Relaxed structures from a DFT study of interstitial Au in BeO (P63mc)

They can include metastable forms and reference structures, such as a clean host or a free molecule. Learned potentials proposed many of the starting structures, and made any amorphous part.

A periodic cell (AuBe112O112, net moment 1 μB), relaxed in r2SCAN:
225
Lattice="-1.3454 11.6517 -4.3705 -9.4179 6.991 4.3705 9.4179 -2.3303 8.741" pbc="T T T"
O -4.084 13.307 -2.716
Au -1.248 10.152 -2.261
Be -2.737 12.477 -2.217
Be -2.579 9.384 -0.882
O 0.003 3.13 -0.543
O -1.348 5.455 -0.536
O 0.016 7.745 -0.504
O -2.691 7.834 -0.511
O -3.978 10.063 -0.511
O 1.342 10.098 -0.525
O -5.366 12.416 -0.536
O -2.7 12.454 -0.504
O -6.705 14.75 -0.541
Be 0.001 1.567 -0.029
Be -1.345 3.889 -0.005
Be -2.693 6.183 0.009
Be 0.025 6.187 0.008
Be 1.365 8.546 0.001
Be -5.408 10.888 0.009
Be -6.722 13.203 -0.004
Be -4.046 13.241 0.007
Be -8.061 15.53 -0.029
Be -4.157 8.473 0.116
O -1.461 10.029 0.084
Be 0.006 10.876 0.057
Be -1.194 8.434 0.248
Be -2.709 11.058 0.247
O 0.002 1.571 1.63
O -4.049 3.913 1.646
O -1.343 3.903 1.649
O -5.376 6.226 1.639
O -2.693 6.214 1.65
O 2.693 6.221 1.649
O -6.713 8.543 1.64
O 4.028 8.551 1.637
O -8.054 10.849 1.647
O -5.381 10.872 1.648
O -6.71 13.198 1.647
O -8.057 15.526 1.629
O 1.351 3.895 1.653
O 0.016 6.199 1.665
O -4.039 8.541 1.698
O 1.342 8.541 1.663
O 0.04 10.895 1.721
O 2.693 10.869 1.655
O -9.355 13.11 1.656
O -4.039 13.227 1.662
O -1.346 13.206 1.665
O -5.369 15.536 1.651
O -1.32 8.442 1.814
O -2.763 10.944 1.813
Be 1.403 0.828 2.16
Be 0.004 3.114 2.175
Be 2.71 3.146 2.195
Be -2.705 3.153 2.187
Be -4.044 5.442 2.188
Be -1.335 5.437 2.194
Be 1.357 5.431 2.19
Be 4.038 5.451 2.179
Be -5.403 7.755 2.221
Be 2.693 7.77 2.181
Be -6.726 10.089 2.188
Be -1.339 10.098 2.197
Be 1.361 10.096 2.211
Be 4.041 10.102 2.177
Be -8.04 12.392 2.187
Be -5.376 12.437 2.189
Be 0.009 12.437 2.21
Be -9.4 14.693 2.153
Be -6.719 14.759 2.173
Be -4.035 14.774 2.187
Be -7.999 17.111 2.159
Be -2.696 7.732 2.26
Be 0.044 7.725 2.267
Be -4.069 10.11 2.259
Be -2.704 12.487 2.263
O 1.345 0.771 3.847
O 4.033 0.772 3.838
O -2.686 3.128 3.842
O 0.005 3.112 3.834
O 2.691 3.111 3.847
O 5.37 3.096 3.827
O -6.682 5.415 3.772
O -4.019 5.439 3.831
O -1.336 5.442 3.841
O 1.348 5.433 3.842
O 4.023 5.434 3.827
O -8.069 7.819 3.773
O 2.68 7.764 3.829
O 5.345 7.754 3.771
O -6.719 10.111 3.831
O 4.04 10.103 3.832
O -8.054 12.421 3.842
O -5.376 12.433 3.832
O 0.001 12.435 3.849
O -6.722 14.76 3.83
O -4.035 14.768 3.833
O -5.387 7.764 3.853
O -2.702 7.757 3.879
O 0.019 7.752 3.886
O -4.051 10.092 3.877
O -1.345 10.094 3.854
O 1.356 10.091 3.854
O -2.689 12.456 3.878
Be 5.374 6.212 4.307
Be -7.993 6.261 4.278
Be 4.016 8.55 4.346
Be 6.673 8.596 4.28
Be 4.039 -0.777 4.373
Be 5.377 1.546 4.366
Be 0.013 1.57 4.373
Be 2.694 1.551 4.374
Be -4.032 3.891 4.373
Be -1.338 3.889 4.373
Be 1.35 3.883 4.371
Be 4.034 3.882 4.366
Be -5.364 6.205 4.381
Be -2.683 6.205 4.393
Be 0.009 6.204 4.393
Be 2.688 6.214 4.366
Be -4.044 8.539 4.403
Be -1.342 8.542 4.388
Be 1.352 8.543 4.392
Be -6.725 8.564 4.382
Be -8.065 10.875 4.373
Be -5.386 10.886 4.387
Be -2.688 10.877 4.38
Be 0.003 10.871 4.371
Be 2.695 10.877 4.374
Be -6.72 13.209 4.37
Be -4.042 13.219 4.375
Be -1.336 13.217 4.384
Be -5.38 15.543 4.364
O 8.093 5.719 5.795
O -7.63 6.469 5.805
O 6.313 8.81 5.796
O 6.721 -0.771 6.005
O 5.364 1.53 6.017
O 2.691 1.556 6.027
O 6.672 3.785 6.011
O -1.337 3.886 6.023
O 1.345 3.881 6.022
O 4.027 3.88 6.02
O -5.271 6.212 6.027
O -2.657 6.21 6.032
O 0.008 6.207 6.034
O 2.683 6.206 6.021
O 5.368 6.207 5.982
O -1.345 8.543 6.031
O 1.325 8.541 6.033
O 3.927 8.545 6.012
O -6.673 8.643 6.029
O -4.022 8.551 6.035
O -5.37 10.905 6.027
O -2.686 10.87 6.017
O 0.002 10.865 6.011
O 2.681 10.885 6.021
O -4.044 13.214 6.002
O -1.337 13.207 6.014
O 1.357 13.205 5.993
O -2.693 15.543 6.001
Be 6.725 5.334 6.394
Be 5.295 7.818 6.396
Be 6.723 0.774 6.548
Be 2.687 3.104 6.55
Be 8.085 3.084 6.539
Be 4.027 5.43 6.534
Be 4.026 10.12 6.54
Be -2.698 12.427 6.522
Be 0.02 12.42 6.524
Be -4.046 14.762 6.522
Be -1.343 14.764 6.538
Be 4.031 0.765 6.553
Be 0.004 3.11 6.556
Be 5.353 3.067 6.55
Be -3.994 5.436 6.565
Be -1.331 5.435 6.562
Be 1.346 5.429 6.555
Be -5.366 7.775 6.554
Be -2.684 7.767 6.561
Be -0.008 7.767 6.559
Be 2.648 7.76 6.556
Be -4.034 10.103 6.553
Be -1.341 10.099 6.554
Be 1.344 10.097 6.555
Be 2.693 12.434 6.55
O 8.077 -1.498 8.135
O -2.727 12.404 8.142
O 0.05 12.403 8.139
O 4.039 0.776 8.203
O 6.724 0.796 8.196
O 0.004 3.113 8.202
O 2.691 3.106 8.2
O 5.378 3.117 8.207
O -4.029 5.437 8.212
O -1.341 5.44 8.203
O 1.346 5.438 8.201
O 4.022 5.429 8.205
O -2.689 7.768 8.206
O 0.004 7.768 8.203
O 2.7 7.758 8.208
O -1.341 10.096 8.206
O 1.361 10.085 8.2
O -1.34 14.764 8.162
Be -1.331 13.132 8.649
Be 6.729 -0.758 8.739
Be 2.696 1.55 8.733
Be 5.38 1.554 8.74
Be -1.343 3.889 8.734
Be 1.346 3.885 8.734
Be 4.024 3.867 8.739
Be -2.69 6.217 8.737
Be -0.001 6.219 8.73
Be 2.672 6.211 8.742
Be -1.344 8.541 8.739
Be 1.347 8.542 8.742
Be -2.699 10.852 8.716
Be 0.016 10.866 8.742
O 1.353 3.888 10.372
O 0.005 6.222 10.361
O -1.344 8.528 10.387
Be 2.701 3.098 10.897
Be -1.343 5.457 10.89
Be 1.343 5.451 10.897
Be 0.005 7.765 10.918

A periodic cell (AuBe112O112, charge +2, net moment 1 μB), relaxed in r2SCAN:
225
Lattice="-1.3454 11.6517 -4.3705 -9.4179 6.991 4.3705 9.4179 -2.3303 8.741" pbc="T T T"
O -0.016 10.895 -2.758
O -1.342 8.551 -2.717
O -2.695 10.885 -2.72
O -4.026 13.214 -2.697
Be -1.378 10.093 -2.198
Be -2.7 12.432 -2.183
O 1.13 10.098 -0.659
O -0.002 3.12 -0.54
O -1.346 5.44 -0.537
O -2.696 7.762 -0.536
O -0.003 7.765 -0.539
O -4.051 10.101 -0.53
O -1.418 10.083 -0.536
O -5.373 12.431 -0.528
O -2.665 12.426 -0.534
O -6.726 14.753 -0.548
Be -0.011 1.576 -0.032
Be -1.345 3.894 -0.003
Be -2.69 6.216 0.001
Be -0.003 6.208 -0.005
Be -4.038 8.547 0.002
Be -1.373 8.517 0.001
Be 1.327 8.505 -0.002
Be -5.39 10.879 0.005
Be -2.741 10.872 0.009
Be -6.724 13.199 -0.005
Be -4.034 13.204 -0.005
Be -8.071 15.509 -0.041
Be -5.373 15.512 -0.045
Be -0.193 10.783 0.102
Au 3.136 10.625 0.373
O -0.015 1.575 1.635
O -1.338 3.894 1.645
O 1.346 3.903 1.643
O 0.007 6.23 1.641
O 2.696 6.238 1.644
O -1.345 8.551 1.646
O 1.346 8.585 1.649
O -6.721 13.198 1.648
O -4.02 13.19 1.638
O -1.331 13.205 1.638
O -8.072 15.499 1.615
O -5.371 15.489 1.576
O -4.02 3.897 1.682
O -5.376 6.221 1.663
O -2.686 6.22 1.65
O -4.034 8.549 1.651
O -6.72 8.551 1.659
O 4.057 8.556 1.658
O -8.077 10.879 1.654
O -5.383 10.878 1.652
O -2.7 10.874 1.652
O -0.043 10.872 1.678
O -9.424 13.198 1.653
Be 1.292 0.818 2.027
Be -8.119 17.005 2.008
Be -6.709 14.74 2.146
Be -2.677 3.116 2.194
Be -0.001 3.135 2.174
Be 2.685 3.153 2.17
Be -4.028 5.448 2.189
Be -1.337 5.445 2.172
Be 1.347 5.461 2.178
Be 4.042 5.455 2.185
Be -5.375 7.776 2.175
Be -2.69 7.771 2.173
Be -0.009 7.769 2.188
Be 2.689 7.778 2.199
Be -6.728 10.109 2.177
Be -4.048 10.103 2.182
Be -1.393 10.086 2.223
O 2.53 10.975 2.16
Be -8.07 12.429 2.18
Be -5.375 12.424 2.179
Be -2.688 12.419 2.189
Be -0.009 12.443 2.224
Be -9.432 14.736 2.175
Be -4.008 14.731 2.154
Be 1.234 10.082 2.347
Be 4.144 10.042 2.388
Be 2.782 -0.043 3.499
O 3.935 0.979 3.711
O 1.44 0.733 3.817
O -2.668 3.103 3.829
O 0.02 3.104 3.83
O 5.385 3.125 3.838
O 2.672 3.195 3.834
O -6.725 5.443 3.849
O -4.033 5.447 3.844
O -1.327 5.436 3.815
O 1.347 5.468 3.828
O 4.045 5.463 3.835
O -8.076 7.78 3.827
O -5.376 7.777 3.842
O -2.679 7.78 3.812
O 0.001 7.773 3.833
O 2.692 7.788 3.844
O 5.389 7.775 3.839
O -6.729 10.114 3.829
O -4.038 10.109 3.83
O -8.068 12.442 3.834
O -5.375 12.431 3.836
O -2.664 12.406 3.835
O -3.959 14.67 3.82
O -6.708 14.784 3.817
O -1.354 10.095 3.853
O 4.068 10.087 3.938
O 0.014 12.427 3.855
O 1.288 10.073 3.953
Be -8.088 6.222 4.319
Be -5.378 6.222 4.33
Be -2.659 6.23 4.324
Be -6.733 8.569 4.315
Be -4.008 8.565 4.325
Be -5.27 15.403 4.303
Be -0.038 1.587 4.385
Be 5.41 1.601 4.371
Be -1.34 3.893 4.359
Be 1.329 3.947 4.376
Be 4.051 3.938 4.377
Be 0.005 6.231 4.363
Be 2.696 6.234 4.375
Be 5.392 6.225 4.376
Be -1.337 8.547 4.375
Be 1.336 8.53 4.424
Be 4.042 8.525 4.423
Be 6.727 8.55 4.371
Be -8.075 10.89 4.359
Be -5.381 10.882 4.362
Be -2.688 10.871 4.378
Be -0.027 10.879 4.432
Be 2.672 10.89 4.417
Be -6.721 13.2 4.364
Be -4.001 13.157 4.37
Be -1.333 13.2 4.38
Be 2.682 1.782 4.472
O -2.64 6.24 5.946
O 6.731 -0.79 6.028
O 5.352 1.548 6.023
O 2.68 1.607 6.05
O -1.332 3.884 6.009
O 1.346 3.908 6.023
O 4.039 3.9 6.026
O 6.724 3.885 6.023
O 0.022 6.225 6.011
O 2.703 6.223 6.023
O 5.389 6.222 6.024
O 4.038 8.539 6.047
O -6.743 8.563 5.98
O -3.998 8.574 5.982
O -1.331 8.553 6.025
O -5.381 10.884 6.021
O -2.687 10.884 6.028
O 2.691 10.877 6.046
O -4.028 13.204 6.023
O -1.345 13.21 6.026
O -2.679 15.536 6.014
O -5.395 6.231 6.057
O 1.351 8.537 6.054
O -0.011 10.886 6.058
O 1.334 13.22 6.058
Be -3.943 5.391 6.393
Be -5.325 7.864 6.379
Be -1.3 5.439 6.524
Be -2.662 7.771 6.52
Be -4.023 10.13 6.55
Be 6.723 0.787 6.57
Be 0.014 3.118 6.558
Be 5.384 3.129 6.568
Be 8.068 3.106 6.556
Be 2.685 3.169 6.595
Be 6.723 5.438 6.556
Be 1.361 5.46 6.56
Be 4.045 5.455 6.564
Be 0.01 7.771 6.567
Be 2.694 7.768 6.581
Be 5.377 7.769 6.567
Be -1.346 10.102 6.57
Be 1.344 10.099 6.574
Be 4.036 10.1 6.57
Be -2.682 12.432 6.563
Be -0.008 12.433 6.575
Be 2.693 12.431 6.557
Be -3.999 14.741 6.565
Be -1.336 14.756 6.55
Be 4.002 0.893 6.718
O -3.62 5.204 7.923
O 8.076 -1.547 8.205
O 6.721 0.779 8.216
O 0.034 3.095 8.202
O 2.697 3.129 8.225
O 5.387 3.116 8.213
O -1.226 5.426 8.191
O 1.382 5.447 8.21
O 4.047 5.443 8.211
O -2.7 7.75 8.189
O 0.003 7.771 8.216
O 2.691 7.771 8.222
O -1.352 10.094 8.216
O 1.344 10.1 8.219
O -2.687 12.435 8.212
O -0.009 12.428 8.215
O -1.348 14.762 8.2
O 4.035 0.849 8.325
Be -1.291 3.86 8.729
Be -2.516 6.196 8.673
Be 0.063 6.223 8.743
Be 2.711 6.222 8.748
Be -1.333 8.552 8.743
Be 1.348 8.551 8.747
Be -2.681 10.889 8.747
Be -0.001 10.87 8.744
Be -1.346 13.208 8.741
Be 6.75 -0.76 8.789
Be 2.679 1.587 8.801
Be 5.397 1.582 8.792
Be 1.36 3.898 8.75
Be 4.046 3.897 8.754
O 1.349 3.894 10.401
O 0.009 6.221 10.394
O -1.361 8.54 10.39
Be 2.694 3.118 10.928
Be -1.307 5.425 10.93
Be 1.353 5.448 10.915
Be 0 7.777 10.922

A periodic cell (AuBe112O112, charge +4, net moment 1 μB), relaxed in r2SCAN with forces of up to 0.21 eV/Å left:
225
Lattice="-1.3454 11.6517 -4.3705 -9.4179 6.991 4.3705 9.4179 -2.3303 8.741" pbc="T T T"
Au -1.336 11.651 -3.704
O -1.339 8.565 -2.683
O -3.999 13.183 -2.708
O -2.616 10.899 -2.395
O 0.018 10.858 -2.31
Be -1.305 9.958 -1.882
Be -2.801 12.491 -1.893
O -0.01 3.164 -0.633
O -1.348 5.436 -0.533
O -2.687 7.763 -0.515
O -0.004 7.757 -0.514
O -4.032 10.096 -0.514
O 1.361 10.076 -0.479
O -5.375 12.43 -0.525
O -6.728 14.756 -0.538
O -2.717 12.444 -0.35
O -1.346 10.05 -0.34
Be -1.365 3.899 0
Be -2.683 6.21 0.011
Be 0 6.205 0.014
Be -4.017 8.538 0.021
Be 1.336 8.52 0.034
Be -5.373 10.889 0.015
Be 2.684 10.879 0.024
Be -6.727 13.209 0
Be -8.07 15.514 0.003
Be -5.387 15.536 0
Be -1.343 8.488 0.101
Be 0.022 10.846 0.118
Be -2.704 10.853 0.112
Be -4.076 13.224 0.085
Be -1.344 13.22 0.114
O -5.33 6.217 1.622
O 3.979 8.55 1.618
O -6.693 8.564 1.612
O -8.047 10.912 1.616
O -6.727 13.212 1.648
O -8.073 15.538 1.646
O -4.019 3.871 1.655
O -1.33 3.862 1.651
O 1.331 3.86 1.652
O -2.672 6.2 1.663
O 0.003 6.195 1.666
O 2.679 6.201 1.66
O -4.028 8.539 1.666
O -1.347 8.51 1.716
O 1.326 8.529 1.676
O -5.38 10.876 1.661
O -2.701 10.861 1.722
O 0.004 10.86 1.726
O 2.675 10.877 1.666
O -9.419 13.214 1.65
O -4.062 13.212 1.703
O -1.348 13.222 1.747
O -5.388 15.536 1.65
O 0.013 1.478 1.966
Be -2.683 3.111 2.201
Be 2.682 3.103 2.212
Be 0.002 3.167 2.221
Be -3.984 5.426 2.191
Be -1.335 5.436 2.2
Be 1.339 5.432 2.199
Be 4 5.393 2.19
Be -0.005 7.746 2.224
Be -5.344 7.768 2.185
Be -2.688 7.751 2.219
Be 2.639 7.753 2.196
Be -6.71 10.127 2.183
Be -4.043 10.089 2.22
Be -1.348 10.075 2.237
Be 1.341 10.081 2.222
Be 3.988 10.104 2.175
Be -5.401 12.425 2.204
Be -2.716 12.414 2.213
Be 0.02 12.413 2.214
Be -8.058 12.468 2.187
Be -9.403 14.746 2.211
Be -6.728 14.75 2.184
Be -4.07 14.754 2.188
Be -7.999 17.038 2.235
Be 1.477 0.801 2.49
O -6.695 5.406 3.733
O 5.339 7.742 3.726
O -8.092 7.769 3.691
O 5.376 3.114 3.839
O -4.04 5.435 3.836
O 4.037 5.432 3.838
O -5.41 7.759 3.835
O 2.692 7.761 3.842
O -6.749 10.074 3.836
O 4.043 10.093 3.827
O -8.077 12.419 3.837
O -5.405 12.408 3.844
O -2.712 12.404 3.846
O 0.015 12.407 3.848
O -6.746 14.745 3.832
O -4.065 14.753 3.845
O 4.03 0.776 3.851
O -2.689 3.103 3.855
O 0 3.105 3.879
O 2.686 3.103 3.864
O -1.346 5.423 3.857
O 1.346 5.423 3.856
O -2.704 7.755 3.859
O 0.001 7.751 3.866
O -4.058 10.08 3.859
O -1.351 10.085 3.873
O 1.355 10.082 3.861
O 1.373 0.791 4.036
Be -1.349 13.057 4.323
Be -4.065 13.163 4.349
Be -5.438 15.543 4.341
Be 5.373 1.569 4.368
Be -1.356 3.885 4.391
Be 1.354 3.885 4.393
Be 4.039 3.887 4.376
Be -5.375 6.215 4.37
Be -2.694 6.209 4.376
Be -0.001 6.207 4.378
Be 2.691 6.21 4.369
Be 5.379 6.2 4.363
Be -4.038 8.534 4.385
Be -1.349 8.531 4.384
Be 1.345 8.532 4.382
Be 4.023 8.548 4.36
Be -6.681 8.566 4.408
Be -2.708 10.838 4.388
Be 0.008 10.839 4.385
Be -8.066 10.882 4.373
Be -5.391 10.864 4.384
Be 2.689 10.863 4.377
Be 5.331 10.9 4.369
Be -6.741 13.196 4.377
Be 1.369 13.164 4.351
Be 2.73 1.572 4.462
Be -1.356 14.695 5.78
O 6.66 -0.737 5.948
O 5.375 1.57 6.019
O 4.04 3.894 6.027
O 6.722 3.909 6.018
O -5.394 6.204 6.012
O -2.694 6.209 6.029
O 0.001 6.211 6.048
O 2.695 6.215 6.028
O 5.393 6.235 6.009
O -6.757 8.517 6.049
O -4.055 8.534 6.026
O -1.35 8.543 6.03
O 1.353 8.541 6.029
O 4.065 8.539 6.007
O -5.408 10.848 6.03
O -2.705 10.864 6.032
O 0.005 10.869 6.03
O 2.713 10.855 6.023
O -4.066 13.158 5.993
O -1.349 13.163 5.98
O 1.37 13.16 5.995
O -2.734 15.522 6.035
O 2.712 1.565 6.08
O -1.345 3.88 6.074
O 1.341 3.883 6.08
Be 6.697 0.817 6.538
Be -0.004 3.109 6.538
Be -4.042 5.433 6.54
Be 4.045 5.439 6.542
Be -1.356 5.454 6.527
Be 1.355 5.456 6.528
Be -2.699 7.776 6.539
Be -0.001 7.788 6.536
Be 2.695 7.775 6.539
Be -4.258 14.635 6.453
Be 4.049 0.774 6.574
Be 2.723 3.106 6.56
Be 5.386 3.117 6.552
Be 8.054 3.153 6.558
Be 6.719 5.435 6.58
Be 5.331 7.732 6.581
Be -5.371 7.753 6.574
Be -4.049 10.086 6.563
Be -1.349 10.097 6.552
Be 1.351 10.095 6.553
Be 4.036 10.085 6.567
Be -2.708 12.398 6.554
Be 0.01 12.4 6.555
Be 2.725 12.385 6.558
Be -2.792 15.446 7.695
O 7.992 -1.514 7.949
O 4.055 0.764 8.214
O 6.732 0.771 8.196
O 2.716 3.104 8.219
O 5.398 3.101 8.201
O -4.057 5.438 8.186
O 4.055 5.442 8.193
O -1.356 5.455 8.233
O 1.351 5.454 8.247
O -2.703 7.789 8.184
O 0 7.79 8.204
O 2.706 7.784 8.189
O -1.35 10.119 8.2
O 1.347 10.114 8.199
O -2.684 12.45 8.204
O -0.012 12.449 8.206
O -1.363 14.771 8.151
O -0.002 3.118 8.38
Be -1.44 3.909 8.614
Be 1.429 3.902 8.599
Be -0.008 6.267 8.624
Be 5.386 1.555 8.742
Be 4.088 3.894 8.714
Be -2.761 6.262 8.675
Be 2.757 6.257 8.688
Be -1.372 8.579 8.7
Be 1.369 8.576 8.703
Be -2.699 10.876 8.738
Be 0 10.874 8.737
Be -1.349 13.145 8.79
O 1.371 3.871 10.426
O -0.005 6.259 10.415
O -1.377 8.589 10.354
Be -1.459 5.501 10.628
Be 1.41 5.488 10.595
Be 2.912 2.982 10.832
Be -0.004 8.012 10.818
Be 1.419 3.748 12.068
Be -0.047 6.362 12.103

A periodic cell (AuBe112O112, charge -5), relaxed in r2SCAN:
225
Lattice="-1.3454 11.6517 -4.3705 -9.4179 6.991 4.3705 9.4179 -2.3303 8.741" pbc="T T T"
O -1.345 8.552 -2.757
O -2.697 10.852 -2.726
O -0.046 10.898 -2.699
Be -1.377 10.113 -2.188
Be -2.76 12.532 -2.153
O -1.334 5.473 -0.691
O -2.685 7.838 -0.675
O 0.047 3.085 -0.644
O -0.011 7.749 -0.536
O -4.04 10.045 -0.526
O -1.315 10.045 -0.53
O 1.324 10.085 -0.503
O -2.627 12.226 -0.459
O -5.433 12.251 -0.452
O -6.97 14.769 -0.431
Be -1.295 3.887 -0.247
Be -2.716 6.279 -0.227
Be -0.02 1.578 0
Be -0.01 6.201 -0.021
Be -4.031 8.52 -0.017
Be -1.343 8.518 -0.015
Be 1.328 8.531 0.029
Be -5.407 10.774 0.013
Be -2.663 10.759 0.03
Be -0.009 10.87 0.013
Be 2.678 10.87 -0.004
Be -6.698 13.229 0.044
Be -1.366 13.199 0.041
Be -8.2 15.569 0.021
Be -9.481 17.889 0.013
Be -4.024 12.88 0.144
Be -5.697 15.627 0.194
O -1.272 3.916 1.264
O -2.726 6.442 1.27
Be -4.051 14.759 1.549
O -0.034 1.553 1.646
Be -2.661 3.004 1.584
O 1.442 3.95 1.617
O -0.037 6.202 1.645
O -4.053 8.559 1.645
O -1.323 8.552 1.644
O -8.048 10.882 1.637
O 2.662 10.873 1.627
O -9.401 13.214 1.609
O -5.39 6.237 1.654
O 2.687 6.226 1.669
O -6.73 8.539 1.669
O 1.329 8.535 1.672
O 4.01 8.534 1.655
O -5.391 10.826 1.69
O -2.676 10.814 1.696
O 0 10.865 1.669
O -6.729 13.198 1.703
O -1.331 13.167 1.705
O -8.143 15.557 1.7
Be -1.518 5.404 1.815
O -4.035 13.052 1.761
O -5.529 15.581 1.828
Be -2.694 7.761 2.121
Be 4.007 10.075 2.13
Be 1.293 0.819 2.199
Be 2.655 3.137 2.177
Be -3.833 5.382 2.211
Be 1.315 5.399 2.199
Be 4.031 5.432 2.175
Be -5.381 7.739 2.199
Be -0.014 7.728 2.208
Be 2.689 7.762 2.199
Be -6.724 10.081 2.206
Be -4.04 10.072 2.21
Be -1.334 10.069 2.212
Be 1.341 10.088 2.198
Be -8.067 12.426 2.186
Be -5.394 12.396 2.242
Be -2.677 12.392 2.246
Be 0.005 12.415 2.208
Be -9.442 14.762 2.181
Be -8.126 17.106 2.221
Be -6.78 14.758 2.262
Be -0.601 2.969 2.444
O -2.458 5.137 2.937
Au -2.686 3.05 3.645
O 3.985 10.071 3.738
O 4.029 0.786 3.841
O 2.762 3.109 3.834
O 5.404 3.102 3.81
O 4.055 5.438 3.821
O -2.683 7.718 3.79
O -8.091 7.785 3.849
O 2.691 7.765 3.841
O 5.379 7.775 3.808
O -6.729 10.099 3.841
O 1.354 10.102 3.842
O -8.091 12.427 3.827
O 0.008 12.402 3.848
O 1.354 0.759 3.852
O 0.224 3.097 3.936
O -6.847 5.467 3.87
O 1.421 5.455 3.864
O -5.425 7.799 3.856
O 0.039 7.77 3.86
O -4.029 10.073 3.857
O -1.331 10.065 3.858
O -5.404 12.403 3.881
O -2.673 12.395 3.882
O -6.775 14.734 3.893
O -4.341 5.464 4.013
O -4.052 14.735 3.983
Be -2.642 5.942 4.239
Be 5.372 10.776 4.152
Be 5.384 1.544 4.334
Be 4.065 3.888 4.342
Be 5.377 6.233 4.342
Be 2.682 1.564 4.364
Be 1.452 3.902 4.397
Be 2.732 6.222 4.383
Be -5.522 6.259 4.445
Be -4.021 8.476 4.36
Be -1.352 8.471 4.368
Be 4.037 8.55 4.405
Be -6.751 8.567 4.385
Be 1.371 8.565 4.389
Be 6.707 8.557 4.369
Be -2.681 10.845 4.381
Be -8.082 10.875 4.416
Be -5.382 10.856 4.39
Be 0.015 10.862 4.389
Be 2.719 10.894 4.388
Be -6.746 13.189 4.405
Be -4.04 13.227 4.37
Be -1.33 13.181 4.409
Be 1.363 13.2 4.427
Be -5.364 15.504 4.352
Be 0.169 6.272 4.538
Be -1.037 3.9 4.644
O -1.076 5.465 4.597
O 5.388 10.674 5.669
O 6.739 3.89 5.942
O 5.37 1.546 5.961
O 2.683 1.555 6.011
O 4.046 3.885 5.976
O 2.744 6.192 6.031
O 5.39 6.197 5.975
O 4.044 8.435 5.988
O -4.043 8.531 6.019
O -1.33 8.52 6.025
O -6.755 8.566 6.033
O 1.392 8.597 6.034
O -5.353 10.864 6.026
O -2.675 10.852 6.024
O 0.019 10.873 6.028
O 2.729 10.918 6.019
O -4.04 13.178 6.042
O -1.366 13.191 6.039
O 1.263 13.265 6.005
O -2.68 15.523 6.014
O 1.399 3.889 6.075
O -2.762 6.209 6.117
O -5.479 6.26 6.105
O 0.218 6.331 6.207
O -1.246 3.814 6.283
Be -1.288 5.46 6.282
Be 4.014 0.764 6.521
Be 6.72 0.757 6.463
Be 5.379 3.114 6.458
Be 8.089 3.121 6.457
Be 4.065 5.434 6.543
Be 6.728 5.472 6.472
Be -2.696 7.721 6.545
Be 2.742 7.777 6.548
Be 5.363 7.783 6.532
Be -4.029 10.079 6.534
Be -1.32 10.082 6.536
Be -2.697 12.421 6.544
Be 0.03 12.452 6.549
Be -4.035 14.76 6.515
Be -1.354 14.761 6.547
Be 2.715 3.106 6.573
Be 1.428 5.436 6.633
Be -4.075 5.459 6.607
Be -5.417 7.785 6.568
Be 0.069 7.821 6.612
Be 1.428 10.149 6.564
Be 0.051 3.068 6.664
Be 4.191 10.58 6.755
Be 3.194 12.369 6.786
O 5.37 3.139 8.042
O 8.114 -1.575 8.101
O 4.012 0.763 8.132
O 6.715 0.758 8.065
O 2.723 3.096 8.21
O -1.324 5.45 8.247
O 4.051 5.419 8.2
O 2.673 7.704 8.215
O -2.686 7.777 8.203
O 0.017 7.802 8.241
O -1.333 10.095 8.181
O 1.357 10.096 8.211
O -2.707 12.427 8.186
O -0.078 12.429 8.199
O -1.381 14.761 8.204
O 0.061 3.061 8.284
O -4.062 5.447 8.259
O 1.387 5.396 8.261
Be 5.336 1.603 8.57
Be -1.371 3.872 8.666
Be -2.667 6.185 8.694
Be 0.004 6.193 8.704
Be -1.337 8.541 8.712
Be 1.371 8.553 8.737
Be -2.677 10.878 8.688
Be 0.022 10.885 8.706
Be -1.376 13.215 8.715
Be 1.375 3.856 8.792
Be 4.064 3.867 8.766
Be 2.7 6.179 8.766
O 5.335 1.674 10.094
O -1.336 8.542 10.343
O 1.337 3.899 10.422
O -2.696 6.197 10.356
O 0.024 6.214 10.355
Be 2.712 3.09 10.942
Be -1.317 5.414 10.851
Be 1.343 5.434 10.934
Be 0.037 7.748 10.864
